According to r2SCAN+U, NiScSbO₅ in P3c1, no. 158 (remark: the magnetic order is undecided) has a largest atomic magnetic moment of 1.69 μB, a magnetic polarization J of 0.00 T and an E(lowest non-FM order) − E(FM) of -7.5 meV per magnetic atom.

At the r2SCAN meta-GGA level, SrCoSc₂S₆ in Cm, no. 8 shows a ρ_calc of 3.59 g cm⁻³, a signed distance to the hull of all other phases (positive above) of 84 meV per atom, a cohesive energy (E_coh) of 4.90 eV atom⁻¹ and a DOS at E_F of 0.07 per eV per atom.

At the r2SCAN meta-GGA level, the (110) surface of TaReC in P4/nmm, no. 129 shows an E_surf of 2.28 J/m^2.

At the r2SCAN meta-GGA level, CrAgAl₂ in P4/mmm, no. 123 shows a calculated electronic band gap of 0.00 eV.

At the HSE06, with r2SCAN's spin-orbit correction level, CuMg₂AlTe₄ in I4̄, no. 82 (light: 450, lifetime: 1, gap: HSE06, bands: semilocal) shows a calculated cell absorber E_g of 2.36 eV.

At the r2SCAN meta-GGA level, ZrNiCu₂ in P4/mmm, no. 123 shows a magnetic moment of 0.00 Bohr magnetons per atom.

At the r2SCAN+rVV10 level, Mn₂SBr₂ in R3m, no. 160 shows a largest atomic magnetic moment of 4.37 μB, a magnetic polarization J of 0.00 T and an E(lowest non-FM order) − E(FM) of -99.6 meV per magnetic atom.

At the r2SCAN meta-GGA level, W₂N₃ in Cm, no. 8 shows a magnetic moment of 0.00 Bohr magnetons per atom.

According to r2SCAN meta-GGA, the (0001) surface of BiInO₃ in R3c, no. 161 (remark: may be polar) has an E_surf of 1.16 J/m^2.

According to r2SCAN+rVV10, Th₂PaAuAs₂ in P3̄m1, no. 164 has a volume of 26.4 Å3/atom.

According to r2SCAN meta-GGA, Mn₂ZnAl in P4/mmm, no. 123 has a formation energy from the elements of -0.19 eV atom⁻¹.

According to r2SCAN meta-GGA, Ba₃NiTe₄ in P4/nmm, no. 129 has a formation energy from the elements of -1.59 eV atom⁻¹.

At the r2SCAN+U level, NiAl2O5 in P4/mmm shows a volume of 10.7 Å3/atom.

At the r2SCAN meta-GGA level, the (100) surface of NaCl-type VH shows a vacuum work function of 3.99 eV.

At the HSE06 hybrid DFT level, NaFeO₂ in R32, no. 155 shows a calculated electronic band gap of 3.94 eV.

According to r2SCAN meta-GGA, spinel MnCr₂O₄ has a shear modulus of 65 GPa and a Young's modulus of 176 GPa.

According to HSE06 hybrid DFT, Sr₃YTiO₆ in R3̄c, no. 167 has a calculated electronic band gap of 2.21 eV.

At the r2SCAN meta-GGA level, TiVN₂ in P2/c, no. 13 shows a bulk modulus B_0 of 273 GPa.

At the r2SCAN meta-GGA level, the (111) surface of K₃BAs₂ in P4₂/mnm, no. 136 shows an E_surf of 0.10 J/m^2.

At the HSE06 hybrid DFT level, AgFe₄F₁₄ in P2₁/c, no. 14 shows a volume of 12.6 Å3/atom.

According to the RPA on the volume (on r2SCAN's orbitals), CoO(OH) in Pmn2₁, no. 31 has a volume in the random-phase approximation of 6.98 Å3/atom. When CoO(OH) (P63/mmc) is measured, the volume is 7.77 Å³/atom (diffraction).

According to r2SCAN+rVV10, V2O5 in Cmm2 (no spin) has a ρ_calc of 3.55 g cm⁻³ and a cohesive energy (E_coh) of 5.90 eV atom⁻¹. Measurements on V2O5 (orthorhombic, Pmmn) find a cohesive energy of 5.629 eV per atom (atomization energy at 0 K). Measurements on V2O5 (rhombic, Pmmn) find a density of 3.357 g/cm³ (291 K).

At the r2SCAN+rVV10 level, B6As in Pmna shows a bulk modulus B_0 of 164 GPa. In experiments on B6As (rhombohedral (icosahedral)), the bulk modulus is 150 GPa (298 K, Vinet equation-of-state fit, up to 47 GPa, synchrotron X-ray diffraction).

According to r2SCAN meta-GGA, the (100) surface of Au₂ZnGa₃ in P4/nmm, no. 129 has an E_surf of 0.79 J/m^2.

At the HSE06 hybrid DFT level, BeSiN₂ in P4̄m2, no. 115 shows a calculated electronic band gap of 4.71 eV.

At the r2SCAN+rVV10 level, SnRu₂Se₄ in P1, no. 1 shows a ρ_calc of 7.72 g cm⁻³, a signed distance to the hull of all other phases (positive above) of 183 meV per atom and a cohesive energy (E_coh) of 4.27 eV atom⁻¹.

According to r2SCAN meta-GGA, Ta₂VN₄ in I4̄m2, no. 119 has a ρ_calc of 10.98 g cm⁻³, a cohesive energy (E_coh) of 6.85 eV atom⁻¹ and a DOS at E_F of 0.319 per eV per atom.

According to r2SCAN meta-GGA, Sr₂N₂Se in I4₁/amd, no. 141 has a ρ_calc of 4.38 g cm⁻³, a signed distance to the hull of all other phases (positive above) of 36 meV per atom and a cohesive energy (E_coh) of 4.45 eV atom⁻¹.

According to r2SCAN meta-GGA, the (101) surface of V₃Rh₂ in I4/mmm, no. 139 has an E_surf of 2.46 J/m^2.

At the PBEsol+DMFT at 600 K with a fixed double counting, paramagnetic level, Ni₃Pd₅Cu₄ in P4/mmm, no. 123 (double counting: fixed, bands: pbesol, kelvin: 600) shows a PM-state E_gap (DMFT) of 0.0 eV, a DFT+DMFT mass enhancement factor of 2.14, a DMFT electronic specific heat coefficient per formula unit of 82.2 mJ/(mol K²), a largest screened local moment along one axis from paramagnetic DMFT of 0.57 μB and a maximum DMFT instantaneous local moment √⟨m_z²⟩ of 1.07 μB.

According to r2SCAN+rVV10, SnSbTe in R-3m has a volume of 34.4 Å3/atom.

At the r2SCAN meta-GGA level, CaIn₃Ge₄ in Pc, no. 7 shows a calculated electronic band gap of 0.00 eV.